First-principles data

## ordered Mg0.25Cd0.5Zn0.25Te (#82)
r2SCAN results
theoretical band gap: 1.73 eV

## PtSn3O5 (#7)
r2SCAN+rVV10 results
theoretical band gap: 0.00 eV

## TcClF3 (#113)
r2SCAN+rVV10 results
theoretical band gap: 1.61 eV

## pilsenite (Bi4Te3)
HSE06 results
theoretical band gap: 0.00 eV

## KCaGd2Y3O5Br2Cl4 (Cm)
HSE06 results
theoretical band gap: 0.88 eV

## MoFe3O6 (#8)
r2SCAN+U results
theoretical band gap: 1.00 eV

## Nb2SiO7 (#13)
r2SCAN+rVV10 results
theoretical band gap: 3.05 eV

## MgV2O5 (Cmcm)
HSE06 results
theoretical band gap: 3.82 eV

## CaSi2Sb (#13)
r2SCAN results
theoretical band gap: 0.00 eV

## Be4As2S (#115)
HSE06 results
theoretical band gap: 1.27 eV

## Mn2IrAl (I-4m2)
r2SCAN results
theoretical band gap: 0.00 eV

## TiMnO4 (#31)
r2SCAN results
theoretical band gap: 1.39 eV

## CuLa3S5 (#185)
rev-vdW-DF2 results
theoretical band gap: 1.62 eV

## Mg5B3O9F (#62)
HSE06 results
theoretical band gap: 7.27 eV

## TlAsO3 (#4)
HSE06 results
theoretical band gap: 4.20 eV

## BaHg2(AsO4)2 (P-1)
HSE06 results
theoretical band gap: 3.51 eV

## ZnGa2O2 (P-1)
r2SCAN results
theoretical band gap: 0.00 eV

## rocksalt ScN (#225)
HSE06 results
theoretical band gap: 0.92 eV
experiment: band gap = 1.2 eV (rock salt, ARPES)

## MoPO4 (Pnma)
HSE06 results
theoretical band gap: 3.03 eV

## Zr3Al2P8O24F10 (#2)
HSE06 results
theoretical band gap: 6.31 eV

## AlZn4AgNi4 (#123)
r2SCAN+rVV10 results
theoretical band gap: 0.00 eV

## WTaFeMnSr2Ba2O12 (#146)
HSE06 results
theoretical band gap: 2.08 eV

## Ru2CaSe5 (#29)
r2SCAN results
theoretical band gap: 0.61 eV

## TaZrB2 (#11), no spin
r2SCAN results
theoretical band gap: 0.00 eV

## V2BaOTe2 (#123)
HSE06 results
theoretical band gap: 0.36 eV

## C36N2S5 (#5)
HSE06 results
theoretical band gap: 0.32 eV

## AgHf2O3(BO3) (P21/c)
HSE06 results
theoretical band gap: 3.12 eV

## Fe3LaO6 (#45)
HSE06 results
theoretical band gap: 3.20 eV

## AlPO4 (C2)
r2SCAN+rVV10 results
theoretical band gap: 6.29 eV
experiment: AlPO4 (phase not stated): optical gap = 8.1 eV

## CaCs2Cl4 (#139)
r2SCAN0 results
theoretical band gap: 7.51 eV

## Ag5Au3Te4 (I41)
HSE06 results
theoretical band gap: 0.66 eV

## GaMoAs (#43)
HSE06 results
theoretical band gap: 0.00 eV